DFT results

HSE06 hybrid DFT predicts that B<sub>2</sub>SbAs [Cm, No. 8] has a shortest As–X distance (X in the first shell) of 2.033 Å and a maximum first-shell As–neighbour separation r<sub>max</sub> of 2.164 Å.
rev-vdW-DF2 gives P<sub>4</sub>Se<sub>2</sub>S<sub>3</sub> [C2/c, No. 15] a median energy of optical transitions of 3.436 eV.
r2SCAN meta-GGA gives V<sub>2</sub>CrRh<sub>9</sub> [P4/mmm, No. 123] (constrained to the V<sub>2</sub>CrCo<sub>9</sub> lattice) a near-Fermi-level density of states (DOS, window half-width ≈ 0.4 eV) of 0.562 states/eV per atom, a spin polarization near E<sub>F</sub> of 24.18 %, a G<sub>Hill</sub> of 354.1 GPa, a polycrystalline Young's modulus (Hill) of 925.7 GPa, a second-order elastic constant C<sub>11</sub> of 1107 GPa and a second-order elastic constant C<sub>12</sub> of 645.7 GPa.
HISS gives UHg2 [P6/mmm] a cell volume per atom of 23.1 Å³/atom. In experiments on it, the volume is 23.00 Å³/atom (diffraction).
SG4 gives Ca2Au5Al2 [P4/mmm] (-0.5% biaxial strain in the (100) plane) a cell volume per atom of 19.7 Å³/atom.
r²SCAN+rVV10 predicts that Co<sub>2</sub>SbO<sub>6</sub> [P-31m, No. 162] has a near-Fermi-level density of states (DOS, window half-width ≈ 0.2 eV) of 0.467 states/eV per atom, a spin polarization near E<sub>F</sub> of -95.58 % and a maximum local spin moment of 0.300 μ_B.
HSE06 hybrid DFT predicts that ordered Si<sub>0.4</sub>Ge<sub>0.6</sub> [R3m, No. 160] (pressure: 1.5 GPa) has a cell volume per atom of 21.2 Å³/atom.
rSCAN predicts that WIr<sub>2</sub>Ga [P4/mmm, No. 123] has a near-Fermi-level density of states (DOS, window half-width ≈ 0.2 eV) of 0.329 states/eV per atom and a mean Fermi speed of 7.086 10⁵ m/s.
GGA-PBEsol gives PdGa [Pm-3m, No. 221] a second-order elastic constant C<sub>44</sub> of 48.00 GPa, a Poisson's ratio from the Hill-averaged bulk and shear moduli of 0.411, a polycrystalline longitudinal sound velocity of 4.458 km/s, a v<sub>t</sub> (polycrystal) of 1.729 km/s and a Debye temperature derived from elastic moduli of 240.1 K.
OFR2 predicts that Ni<sub>2</sub>PdSn<sub>2</sub> [P3m1, No. 156] has a near-Fermi-level density of states (DOS, window half-width ≈ 0.2 eV) of 0.444 states/eV per atom.
GGA-PBEsol predicts that Ti<sub>2</sub>SiGeO<sub>8</sub> [I-4m2, No. 119] has a bulk modulus of 227 GPa.
r2SCAN meta-GGA predicts that BaMg<sub>2</sub>La [Fm-3m, No. 225] has a near-Fermi-level density of states (DOS, window half-width ≈ 0.2 eV) of 0.999 states/eV per atom, a mean Fermi speed of 3.417 10⁵ m/s, a G<sub>Hill</sub> of 14.32 GPa, a polycrystalline Young's modulus (Hill) of 35.88 GPa, a second-order elastic constant C<sub>11</sub> of 31.79 GPa and a second-order elastic constant C<sub>12</sub> of 20.37 GPa.
SevenNet-l3i5 (machine-learned potential) gives Co<sub>4</sub>Ag<sub>3</sub> [I4/mmm, No. 139] a cell volume per atom of 14.1 Å³/atom.
r2SCAN meta-GGA predicts that Nb6C5S [P-31m] has a cell volume per atom of 12.0 Å³/atom.
OFR2 gives Sc2N3 [P-3m1] a near-Fermi-level density of states (DOS, window half-width ≈ 0.2 eV) of 0.806 states/eV per atom.
rigid-ion Morse (force field) predicts that BaSiO3 [R-3m] (-1.5% biaxial strain in the (0001) plane) has a strain energy per atom of 5.842 meV atom⁻¹ and a ⟨σ<sub>∥</sub>⟩ (tension positive) of -5.246 GPa.